Calculated properties

According to DFT (PBEsol), AlW4Ti5 (P4/mmm, #123) has an atomic volume of 15.6 Å³/atom.
At the DFT (PBEsol) level, NiAgMn3 (Cm) shows a max. atomic spin moment ms of 3.272 μB.
At the r2SCAN+D3(BJ) level, C10H4Bi2S2 (P21/c, #14) shows an atomic volume of 14.2 Å³/atom.
At the DFT (PBEsol) level, Al10WTa (P312, #149) shows an atomic volume of 15.5 Å³/atom.
According to DFT-LDA, ZnPt5P (P4/mmm, #123) (pressure: 10 GPa) has an electronic density of states near the Fermi level (within about 0.2 eV) of 0.442 states/eV per atom.
At the DFT (PBEsol) level, ZnSiO3 (R3c) shows a density of 5.566 g/cc, an average nearest-neighbor distance ⟨dNN⟩ of 1.824 Å, an a-axis lattice constant of 4.858 Å, a c lattice constant of 12.39 Å and an average Si-site bond length (6 nearest neighbors) of 1.809 Å. In experiments on ZnSiO3 (amorphous), the density is 3.86 g/cm³ (glass).
At the r2SCAN meta-GGA level, ZnFe5 (Cmmm, #65) shows a total magnetic moment per atom of 2.10 μB/atom.
At the MACE-MPA-0 (machine-learned potential) level, NiSiP2 (P-4m2) shows a second-order elastic constant C44 of 49.14 GPa, an isotropic Poisson ratio (VRH) of 0.341, a vL (polycrystal) of 5.587 km/s, a transverse elastic wave velocity in the polycrystal of 2.746 km/s and an elastic Debye temperature θD of 358.1 K.
At the SCAN0 level, In7GaP2As6 (Pmm2) shows a computed Eg (direct) of 1.302 eV.
At the r2SCAN meta-GGA level, NiAs-type ScTe shows an a-axis lattice constant of 4.142 Å, a c lattice constant of 6.931 Å, a density of 5.565 g/cc, an average nearest-neighbor distance ⟨dNN⟩ of 2.953 Å, a smallest first-neighbour distance of tellurium of 2.953 Å and a maximum first-shell Te–neighbour separation r_max of 2.953 Å. Measurements on it find a = 4.12, c = 6.748 Å (NiAs type) and a density of 5.65 g/cm³ (hexagonal, 298 K).
At the PBEsol+DMFT level, Mo4Ti (I4/m, #87) shows a highest long-lived on-site d-electron moment in the paramagnetic (PM) phase of 0.070 μB, a max. instantaneous d moment of 1.753 μB and a QP mass enhancement of 1.106.
At the r2SCAN meta-GGA level, rock-salt InAs (Fm-3m, #225) (pressure: 3 GPa) shows a computed Eg of 0.00 eV. In experiments on InAs (zinc blende, F-43m) at ambient pressure, the band gap is 0.42 eV.
According to DFT (PBEsol), AlBaGeH (P3m1, #156) (+1.5% [0001] uniaxial strain) has a lowest zone-center optical phonon frequency (negative if imaginary) of 107.3 cm^-1.
At the HSE06@PBE level, CdKCO3F (P-6m2, #187) (pressure: 6 GPa) shows a computed Eg of 4.15 eV. Measurements on CdKCO3F (P-6m2) at ambient pressure find an optical gap of 5.46 eV (powder, UV-vis diffuse reflectance).
According to r2SCAN meta-GGA, Cd5BeTe6 (P3m1, #156) ((11-20) biaxial strain, ε∥ = +2.4%, ε⊥ = 0) has a conduction-band effective mass of 0.10 m_0.
According to SevenNet-0 (machine-learned potential), Zn4Co3Fe (P4/mmm, #123) ((001) in-plane biaxial strain of -1.5%) has an E_strain of 3.511 meV per atom and a mean in-plane normal stress in the tension-positive convention of -3.212 GPa.
According to HSE06 hybrid DFT, VLa2MgO6 (R-3, #148) has a total magnetic moment per atom of 0.10 μB/atom.
At the r2SCAN+D3(BJ) level, B3N2P (Fmm2, #42) (pressure: 3 GPa) shows an a-axis lattice constant of 2.694 Å, a unit cell dimension b of 6.613 Å, a c lattice constant of 14.35 Å, a density of 2.376 g/cc, an average nearest-neighbor distance ⟨dNN⟩ of 1.504 Å and a smallest first-neighbour distance of phosphorus of 1.741 Å.
At the r2SCAN meta-GGA level, V3Cr4 (R-3) shows an atomic volume of 12.0 Å³/atom.
According to DFT (PBEsol), GaCo6MgC2 (Fm-3m, #225) has an incompressibility of 237 GPa.
According to DFT (PBEsol), Cu4AgCo3 (Pmm2, #25) has a heat of formation of 0.20 eV/atom.
At the GW (G0W0@HSE06) level, W3S2Se2Te2 (P3m1, #156) shows a computed Eg of 1.19 eV.
At the TASK level, TiAg2K2Se4 (C222, #21) shows a hole eff. mass (directional harmonic avg.) of 0.735 m_0 and a median photon energy of the optical transitions of 5.842 eV.
At the r2SCAN meta-GGA level, CdAg3KC6N6 (P312, #149) ((0001) in-plane biaxial strain of +0.5%) shows a conduction-band effective mass of 0.58 m_0.